Simulation summary

trigonal U₂SbN₂ (#164) by OFR2 => volume per atom 18.4 A^3/atom [expt.: U2SbN2 (I4/mmm): volume 18.70 Å³/atom (diffraction)]
hexagonal ZrNbC₂ (#187), under 5 GPa by HSE12 => DOS near EF (about ±0.2 eV) 0.362 states/eV per atom, mean Fermi velocity ⟨vF⟩ 6.542 10⁵ m/s
B3 magnesium telluride, -4.5% strain along the [111] axis, no transverse cell relaxation by LDA => calculated lowest direct bandgap 2.358 eV [expt.: unstrained MgTe (F-43m): band gap 3.5 eV (quoted in the Experimental column of Table 1)]
tetragonal CaPd₂SiP (#107) by WC => DOS near EF (about ±0.2 eV) 0.449 states/eV per atom
Ti2Co2Ag (P4/mbm) by LDA => DOS near EF (about ±0.2 eV) 0.658 states/eV per atom
triclinic C₄Br₄S₃ (#2) by r²SCAN+D3(BJ) => bulk modulus B 11 GPa
La4CoBi2 (P21/m) by PBEsol => DOS near EF (about ±0.4 eV) 0.857 states/eV per atom, relative energy vs. the I4/mmm polymorph 51.78 meV atom⁻¹
Mg3Cd2HgTe6 (Cm) by vdW-DF2 => mh* (harmonic average over directions) 0.243 mₑ
TiNb6In (Amm2), at 3 GPa by r2SCAN => maximum first-shell Ti–neighbour separation r_max 3.433 Å, volume change -1.854 %
trigonal SiSn (#156), -1.5% (0001) biaxial strain by PET-MAD-S 1.6 (machine-learned potential) => strain energy per atom 4.805 meV atom⁻¹, average in-plane stress (tensile positive) -1.924 GPa
trigonal CaPdPO₆ (#149) by r²SCAN+rVV10 => calculated band-gap energy 0.00 eV
monoclinic Sr₂MgCl₆ (#12) by r²SCAN+D3(BJ) (remark: doubtful) => mh* (harmonic average over directions) 2.395 mₑ
tetragonal Hf₂OsIn (#123) by HSE12 (remark: without LO-TO splitting) => highest optical phonon frequency at Γ 166 cm⁻¹
trigonal La₃LuSc₂O₉ (#156), -2% (0001) biaxial strain by B3PW91 => calculated lowest direct bandgap 4.859 eV
monoclinic PdPt₂Ni₄ (#12) by r2SCAN => volume per atom 12.8 A^3/atom
orthorhombic BaGaCuS₃ (#63) by HSE06 => calculated band-gap energy 0.76 eV
orthorhombic Ag₂SnSSe₂ (#36) by r2SCAN => volume per atom 26.6 A^3/atom
tetragonal Cu₆AlGe (#123), at the lattice parameters of Cu₆InGe by r²SCAN+rVV10 => DOS near EF (about ±0.2 eV) 0.299 states/eV per atom
10H-zinc sulphide, +1.5% [112̄0]/[11̄00] shear strain by Stillinger-Weber (force field) => strain energy per atom 0.306 meV atom⁻¹, tangential stress 0.336 GPa
LiTaF6 (P42/mcm) by PBEsol => effective mass of electrons 3.36 mₑ
cubic Zn₂AgS₄ (#227) by SevenNet-0 (machine-learned potential) => lowest zone-center optical phonon frequency (negative if imaginary) 30.91 cm⁻¹
triclinic C₅H₃ClN₂O₂ (#1), under 4 GPa by CAM-B3LYP => calculated lowest direct bandgap 6.479 eV
hexagonal ZnPbGe₄N₂ (#187) by r²SCAN-L => calculated band-gap energy 0.00 eV
BaLaFeSbO6 (Cm) by HSE06 => maximum atom-resolved spin moment 3.670 μ_B
orthorhombic carbon ditelluride (CTe₂) (#64), under 4 GPa by r²SCAN+D3(BJ) => cell length a 5.977 Å, lattice parameter b 5.798 Å, cell parameter along the c axis 8.759 Å, ρ 5.847 g cm⁻³, mean distance to the closest neighbouring atom 1.917 Å, average Te-site bond length (first coordination sphere) 1.917 Å
cubic Li₆PO₅I (#216), +1% (001) biaxial strain by HSE06 => ρ 3.091 g cm⁻³, mean distance to the closest neighbouring atom 1.874 Å, smallest first-neighbour distance of iodine 2.980 Å, maximum first-shell I–neighbour separation r_max 3.003 Å, out-of-plane strain normal to (001) -0.614 %
orthorhombic CaCoNiSi₂ (#74) by r2SCAN => volume per atom 14.9 A^3/atom
1T-platinum disulfide, +6.75% [112̄0]/[0001] shear strain by HSE06+D3 => effective mass of electrons 0.31 mₑ
orthorhombic Ag₃CuRu₂ (#38), +0.75% (001) biaxial strain by PBEsol => volume per atom 14.9 A^3/atom
monoclinic Cd₃Zn₂STe₄ (#8) by PBEsol+D3(BJ) => calculated band-gap energy 0.59 eV
trigonal Hf₃ZrSe₇Te (#156) by rev-vdW-DF2 => volume per atom 25.5 A^3/atom
In3As2Sb (Immm) by HSE06 => calculated band-gap energy 0.00 eV